First-principles data

Task: estimate the HSE result for Be3HgSe4 (P-43m).
Answer: calculated direct band gap 2.646 eV, hole effective mass (harmonic mean over directions) 0.373 m_0, G_Hill 36.63 GPa, VRH Young's modulus 93.91 GPa, elastic stiffness constant C11 108.8 GPa and elastic stiffness constant C12 53.25 GPa

Q: What does TASK give for BaAl2TiO6 (R-3) (on the lattice of BaAl2HfO6)?
A: The calculated direct band gap is 3.975 eV.

Task: estimate the HSE result for sodium gold hafnium telluride (NaAu3HfTe4) (P-43m, no. 215).
Answer: calculated direct band gap 1.658 eV and hole effective mass (harmonic mean over directions) 0.343 m_0

Task: estimate the DD-r2SCANH result for rubidium sodium cobalt hydride (Rb2NaCoH6) (P-3m1, no. 164) (+2.4% shear strain between [0001] and [1-100]).
Answer: calculated direct band gap 6.431 eV and optical transition energy (median) 12.08 eV

Q: What does GGA-PBEsol give for Li4HF3 (Pm-3m, no. 221) (+1.5% uniaxial strain along [111])?
A: The calculated direct band gap is 6.767 eV.

Task: estimate the HSE06+D3 result for tantalum selenide (Ta2Se5) (Pmmn, no. 59) (-2% biaxial strain in the (001) plane).
Answer: calculated direct band gap 1.274 eV, energy relative to the unstrained structure 6.519 meV atom⁻¹ and half-trace of the in-plane stress tensor (compression negative) -1.455 GPa

Task: estimate the rVV10 result for C32H30O8S2 (P-1, no. 2) (at 1.5 GPa).
Answer: calculated direct band gap 0.699 eV

Task: estimate the GW (G₀W₀@HSE06) result for sodium barium lanthanum bromide (NaBaLaBr6) (P3, no. 143).
Answer: calculated direct band gap 6.740 eV

Task: estimate the HSE06+D3(BJ) result for C17H22B10 (P-1, no. 2) (at 1.5 GPa).
Answer: calculated direct band gap 2.639 eV

Q: What does PBE0 give for sodium gallium telluride (NaGaTe2) (P-4m2, no. 115)?
A: The calculated direct band gap is 1.858 eV and the optical transition energy (median) is 5.956 eV.

Task: estimate the HSE result for calcium hafnium selenide (CaHfSe3) (Amm2, no. 38).
Answer: calculated direct band gap 1.328 eV and optical transition energy (median) 4.245 eV

Task: estimate the HSE06+D3(BJ) result for Sb2Si3S9 (P63/m, no. 176).
Answer: calculated direct band gap 2.879 eV

Q: What does r²SCAN give for sodium manganese bismuth oxide (Na3Mn2BiO6) (C2, no. 5) (+2.25% biaxial strain in the (001) plane, other dimensions held)?
A: The calculated direct band gap is 1.405 eV.

Task: estimate the evGW@r2SCAN result for magnesium cadmium zinc telluride (MgCdZn4Te6) (P3m1, no. 156).
Answer: calculated direct band gap 2.341 eV

Task: estimate the M08-HX result for Cd5PbS5Te (P3m1).
Answer: calculated direct band gap 3.104 eV

Q: What does HSE give for Mn6Te5S (R3, no. 146) (+0.8% uniaxial strain along [11-20])?
A: The calculated direct band gap is 1.678 eV, the highest spin magnetic moment among all atomic sites is 4.550 μ_B, the energy relative to the unstrained structure is 0.321 meV atom⁻¹ and the axial stress under uniaxial loading (tensile positive) is 0.532 GPa.

Task: estimate the HSE result for chalcopyrite CGSe (+1.6% biaxial strain in the (110) plane, other dimensions held).
Answer: calculated direct band gap 1.301 eV, optical transition energy (median) 5.714 eV, energy relative to the unstrained structure 5.370 meV atom⁻¹ and half-trace of the in-plane stress tensor (compression negative) 2.392 GPa
Measurements on unstrained CuGaSe2 (chalcopyrite, I-42d) find a band gap of 1.7 eV (298 K).

Q: What does HSE give for intermetallic UPdCu4 (F-43m, no. 216)?
A: The calculated direct band gap is 0.557 eV.

Q: What does r²SCAN give for cadmium aluminum oxide (CdAl2O4) (P21/m, no. 11) (-2% biaxial strain in the (001) plane)?
A: The calculated direct band gap is 3.003 eV.

Q: What does HSE give for barium cadmium titanium selenide (BaCdTiSe4) (P21/m, no. 11)?
A: The calculated direct band gap is 2.527 eV.

Q: What does DFT-LDA give for 2H-germanium carbide (-2.25% biaxial strain in the (0001) plane, other dimensions held)?
A: The calculated direct band gap is 3.706 eV.

Q: What does r2SCAN-L give for cesium rubidium technetium oxide (CsRb2TcO4) (I-4, no. 82)?
A: The calculated direct band gap is 1.527 eV.

Task: estimate the r2SCAN+rVV10 result for HgCd4Te5 (Cm) (on the lattice of HgZn4Te5).
Answer: calculated direct band gap 1.086 eV
Experimentally, unstrained HgCd4Te5 (alloy, F-43m) has a band gap of 1.05 eV (300 K, optical transmission).

Task: estimate the optB88-vdW result for mercury zinc oxide (HgZnO2) (R-3m, no. 166) (-2.4% biaxial strain in the (10-10) plane) (remark: doubtful: a label or description may not fit the structure that was computed).
Answer: calculated direct band gap 1.121 eV

Task: estimate the DFT-LDA result for C16H8N2 (P-1, no. 2) (at 1.5 GPa).
Answer: calculated direct band gap 1.421 eV

Task: estimate the DD-r2SCANH result for ZnSiO3 (Ibam) (-2% uniaxial strain along [001]).
Answer: calculated direct band gap 8.030 eV

Task: estimate the r²SCAN result for Ba6Mo2N6O (R-3, no. 148).
Answer: calculated direct band gap 1.083 eV

Q: What does r²SCAN give for C26H8F4N4S2 (P21/c, no. 14) (at 1.5 GPa)?
A: The calculated direct band gap is 0.391 eV.

Q: What does PBEsol0 give for GeCl3 (R-3, no. 148)?
A: The calculated direct band gap is 5.548 eV and the optical transition energy (median) is 10.85 eV.

Q: What does r²SCAN give for β-magnesium pyrovanadate (-0.5% uniaxial strain along [010])?
A: The calculated direct band gap is 3.124 eV.

Task: estimate the DFT-LDA result for cadmium lead tin sulfide (CdPb2SnS4) (C2/m, no. 12) (on the lattice of MgPb2SnS4).
Answer: calculated direct band gap 0.471 eV

Q: What does HSE give for scandium tungsten oxide (Sc6WO12) (R-3, no. 148) (-2% uniaxial strain along [1-100])?
A: The calculated direct band gap is 4.865 eV, the energy relative to the unstrained structure is 2.746 meV atom⁻¹ and the axial stress under uniaxial loading (tensile positive) is -3.678 GPa.